In the lab, CdS (P63mc) shows an ionisation energy of 7.21 eV.
Q: What does DFT-PBEsol give for hexagonal CdS(10-10) surface (7.1 Å thin film)?
A: The VBM depth below vacuum is 5.92 eV.

In experiments on SnO (P4/nmm), the formation enthalpy is -285.8 kJ/mol, or -1.481 eV/atom (298 K, Barin thermochemical tables).
Q: What does PBE+D3 give for tetragonal SnO (remark: doubtful: it includes the strain energy of another functional's geometry)?
A: The formation energy per atom is -1.30 eV/atom.

Q: What does PET-MAD-S 1.6 (machine-learned potential) give for Li4MgHg2Ge in R3m?
A: The formation energy per atom is -0.30 eV/atom.

Task: estimate the AM05 result for ordered K0.5Na0.5Ta0.5Nb0.5O3 in Pmmm.
Answer: formation energy per atom -2.54 eV/atom

Q: What does DFT-r2SCAN give for a neutral Al-on-Pt antisite in B20 AlPt in P213 (32-atom cell)?
A: The average outward breathing displacement of the defect's nearest neighbours is 0.124 Å and the maximum atomic displacement in the host lattice is 0.144 Å.

Q: What does PBE+D3(BJ) give for Mg4Cd2SSe2Te3 in Cm?
A: The CBM effective mass is 0.18 mₑ.

Q: What does PET-MAD-S 1.6 (machine-learned potential) give for the (100) surface of Cd3F2Br4 in I4/mmm (4.0 Å film)?
A: The surface energy σ is 0.23 J/m².

Task: estimate the DFT-r2SCAN result for Ge substituting for In in Sc2InN3 in P-3m1 (under +3% of biaxial strain in the (0001) plane ({111} on the underlying cubic axes), 1 in 4) (remark: doubtful: the cell isn't fully relaxed).
Answer: net μ_spin per cell 0.616 Bohr magnetons and largest single-site spin moment (m_max) 0.117 Bohr magnetons

Q: What does DFT-PBEsol give for a freestanding sheet of ordered As2Se1.5S1.5?
A: The CBM effective mass is 0.89 mₑ.

Task: estimate the vdW-DF-cx result for a neutral W vacancy in 2H-WS2 in P63/mmc (W-rich environment, 24 atoms per supercell) (remark: doubtful: it includes the strain energy of another functional's geometry).
Answer: formation enthalpy 6.33 eV

Task: estimate the rVV10 result for a freestanding sheet of TiS2 in P-3m1 (5-layer stack).
Answer: DOS within ~0.2 eV of EF 0.165 states/eV per atom

Task: estimate the DFT-PBEsol result for LiMg2Pt in R-3m (+2% biaxial strain in the (111) plane).
Answer: DOS within ~0.4 eV of EF 0.355 states/eV per atom

Task: estimate the DFT-r2SCAN result for SnSiGeO6 in P1.
Answer: mean atomic volume 14.4 A^3/atom

Task: estimate the DFT-PBE result for Pd2InSb(1 0 0) surface in Pmma (7.9 Å thin film).
Answer: workfunction 4.41 eV

Q: What does rev-vdW-DF2 give for Al8C3Si3 in P1?
A: The DOS within ~0.4 eV of EF is 0.208 states/eV per atom.

Task: estimate the SCAN result for Zr3Si3N8 in Pm (remark: doubtful: it includes the strain energy of another functional's geometry).
Answer: formation energy per atom -1.33 eV/atom

Task: estimate the DFT-HSE06 result for rosiaite-type SrSb2O6(11-20) surface (10.7 Å thin film).
Answer: calculated lowest direct band-gap energy E_dir 3.581 eV

Q: What does DFT-r2SCAN give for AgAu7 in Fm-3m?
A: The DOS within ~0.4 eV of EF is 0.270 states/eV per atom.

Task: estimate the DFT (LDA) result for the (11-20) surface of GaAlNP in R3m (5.1 Å film).
Answer: DOS within ~0.2 eV of EF 0.365 states/eV per atom

Q: What does DFT-PBE give for orthorhombic NiGe(0 0 1) surface (11.7 Å thin film)?
A: The DOS within ~0.2 eV of EF is 0.504 states/eV per atom.

Q: What does PET-OMAD-S (machine-learned potential) give for the (001) surface of ZrB12 in Fm-3m (11.1 Å film)?
A: The surface energy σ is 3.54 J/m².

Task: estimate the DFT-r2SCAN result for a freestanding sheet of SnSSe (remark: doubtful).
Answer: conduction band minimum below the vacuum level 5.44 eV

Task: estimate the DFT-r2SCAN result for a freestanding sheet of 2H-NbS2 in P63/mmc (2-layer stack).
Answer: DOS within ~0.2 eV of EF 0.902 states/eV per atom

Task: estimate the HSE06@PBE result for a freestanding sheet of BN in P-6m2 (4-layer stack) (remark: doubtful).
Answer: VBM depth below vacuum 6.67 eV

Task: estimate the DFT-PBEsol result for ordered Hf0.5Zr0.5Al3(1 0 0) surface in I4mm (8.0 Å thin film).
Answer: workfunction 4.31 eV

Q: What does DFT-r2SCAN give for a sheet of InS in P63/mmc (2 layers)?
A: The conduction band minimum below the vacuum level is 4.51 eV.

Task: estimate the DFT-PBEsol result for a neutral Sb vacancy (site 1 of 3) in a sheet of Sb3GaSe4Te2 (20-atom cell, from the pure elements).
Answer: formation enthalpy 1.96 eV

Q: What does MACE-MPA-0+D3(BJ) (machine-learned potential) give for In3Ga3Se5Te in Cm?
A: The VRH shear modulus G is 17.04 GPa, the E_VRH is 42.91 GPa and the Poisson's ratio (Hill) is 0.259.

Task: estimate the DFT-HSE06 result for ordered YSc0.5Ga0.5N2 in Cm.
Answer: calculated band gap Eg 1.79 eV

Q: What does r2SCAN+rVV10 give for zinc-blende AlN(1 1 0) surface (13.9 Å thin film)?
A: The surface energy σ is 2.72 J/m².

Task: estimate the DFT-PBEsol result for a neutral Al-on-Co antisite defect in cobalt blue (CoAl2O4) (56-atom cell, chemical potentials of the pure elements).
Answer: formation enthalpy -4.09 eV

Q: What does DFT (LDA) give for Li2TaNbO6 in R3?
A: The calculated largest gap near EF is 3.374 eV and the calculated HOMO-LUMO gap is 3.374 eV.